formula & space group & case & method & remark & result & observed \\
\hline
Mg2Pd3Sc & No. 123 & - & LDA (VWN) & - & DOS near E_F (about ±0.2 eV) 0.464 states/eV per atom & - \\
Hf8Ru3Pd & P4/mmm & - & r2SCAN & - & B_0 153 GPa & - \\
copper & No. 139 & - & optB88-vdW & - & average volume per atom 12.0 A^3/atom & Cu (Fm-3m): volume = 11.79 Å³/atom (293 K, diffraction) \\
In2Ir2MgNiZr3 & No. 38 & - & r2SCAN & - & Debye temperature (elastic) 283.2 K & - \\
AsGaIn4P4 & No. 160 & - & PET-OMat-S (machine-learned potential) & - & average volume per atom 25.9 A^3/atom & - \\
CsRbIrCl4Br2 & I-4m2 & - & PBEsol & - & density ρ 4.534 g/cm^3; mean nearest-neighbor separation 2.631 Å; lattice parameter a 7.289 Å; lattice parameter c 9.821 Å; ⟨d⟩ from the Ir site to its 6 NNs 2.369 Å & - \\
Pb5ZnS2Te4 & Cm & - & PBEsol & - & conduction-band effective mass 0.63 m₀ & - \\
CaIn4Nb2 & No. 139 & - & HISS & - & B_0 98 GPa & - \\
AlCaIrTi & No. 216 & - & HSE06 & - & conduction-band effective mass 1.02 m₀ & - \\
CH5NSe2 & No. 7 & under 4 GPa & rev-vdW-DF2 & - & calculated smallest valence-to-conduction band gap at the same k-point 0.764 eV & - \\
O3PbV & No. 11 & spin polarization neglected & TM & doubtful: it includes the strain energy of another functional's geometry & energy relative to the solution obtained from ferromagnetic initial spins 394.8 meV per V atom & - \\
AgIn2MnTe4 & No. 121 & (001) plane strained biaxially by +1.5% & HSE06 & - & magnetic moment 0.53 Bohr magnetons per atom & - \\
α-magnesium sesquicarbide & - & - & HSE06 & - & lattice parameter a 5.266 Å; length of lattice vector b 6.395 Å; lattice parameter c 3.717 Å; density ρ 2.246 g/cm^3; mean nearest-neighbor separation 1.668 Å & a = 5.279 Å (powder X-ray diffraction, on the paper's own axes), density = 2.204 g/cm³ (X-ray) \\
C12H12N2O2 & No. 2 & under 3 GPa & B3PW91 & - & calculated smallest valence-to-conduction band gap at the same k-point 2.453 eV & - \\
Sr2AgCuS2F2 & P-4m2 & - & optB88-vdW & - & average volume per atom 18.0 A^3/atom & - \\
Ba2CdCu2Mg4Zn & No. 99 & - & r2SCAN & doubtful & DOS near E_F (about ±0.4 eV) 0.584 states/eV per atom & - \\
B2Ni3Pd & No. 42 & -1% uniaxial strain parallel to [100] & r2SCAN & - & average volume per atom 9.4 A^3/atom & - \\
Fe4Mn & No. 12 & (001) in-plane biaxial strain of +3.6%, no out-of-plane cell relaxation & PBEsol & - & DOS near E_F (about ±0.2 eV) 0.919 states/eV per atom; spin polarisation near the Fermi level 40.79 %; highest spin moment of any atom 2.324 μB; elastic strain energy 43.05 meV atom⁻¹; half-trace of the in-plane stress tensor (compression negative) 16.38 GPa & - \\
Cd6S5Se & No. 160 & under 2 GPa & PBEsol & - & average volume per atom 24.6 A^3/atom & - \\
AlIr2V & No. 225 & - & PET-OMat-S (machine-learned potential) & - & average volume per atom 14.1 A^3/atom & - \\
CoNi5 & No. 65 & - & PBEsol & - & density ρ 9.404 g/cm^3; mean nearest-neighbor separation 2.437 Å; lattice parameter a 3.459 Å; length of lattice vector b 10.39 Å; lattice parameter c 3.465 Å; ⟨d⟩ from the Ni site to its 12 NNs 2.449 Å & - \\
manganese diboride & No. 191 & - & LDA & doubtful: it includes the strain energy of another functional's geometry & ΔE_f -0.27 eV atom⁻¹ & formation enthalpy = -63.4 kJ/mol, or -0.219 eV per atom (at 298 K, by high-temperature solution calorimetry) \\
niobium gallium carbide MAX phase & No. 194 & - & PBEsol & - & DOS near E_F (about ±0.2 eV) 0.426 states/eV per atom & - \\
Al2GaP3 & No. 9 & -2% uniaxial strain parallel to [100] & PBEsol & - & average volume per atom 20.2 A^3/atom & - \\
NScTi2 & No. 166 & - & N12 & - & average volume per atom 14.6 A^3/atom & - \\
S4Sc3 & No. 65 & - & PET-MAD-S 1.6 (machine-learned potential) & - & lowest Γ-point phonon frequency excluding acoustic modes (imaginary reported as negative) 134.7 cm-1 & - \\
Al2GaSb3 & No. 186 & - & HSE06 & - & average volume per atom 29.2 A^3/atom & - \\
SSeTl & No. 14 & under 3 GPa & rev-vdW-DF2 & doubtful: the cells may differ in a second way, such as a distortion that only some of them made, so their differences needn't come from the stated change & ΔV/V -14.16 % & - \\
La2LiO6Ta & No. 14 & - & PET-OMAD-S+D3(BJ) (machine-learned potential) & - & average volume per atom 12.7 A^3/atom & - \\
CdMg2S4Sn & No. 12 & - & HLE17 & - & hole conductivity effective mass (directional harmonic mean) 0.740 m₀ & - \\
AcBiCd2O6 & No. 146 & (0001) plane strained biaxially by -3.6% & MACE-MPA-0 (machine-learned potential) & - & average volume per atom 15.4 A^3/atom & - \\
AgWZr2 & No. 123 & - & MACE-MPA-0 (machine-learned potential) & - & lowest Γ-point phonon frequency excluding acoustic modes (imaginary reported as negative) 97.26 cm-1 & - \\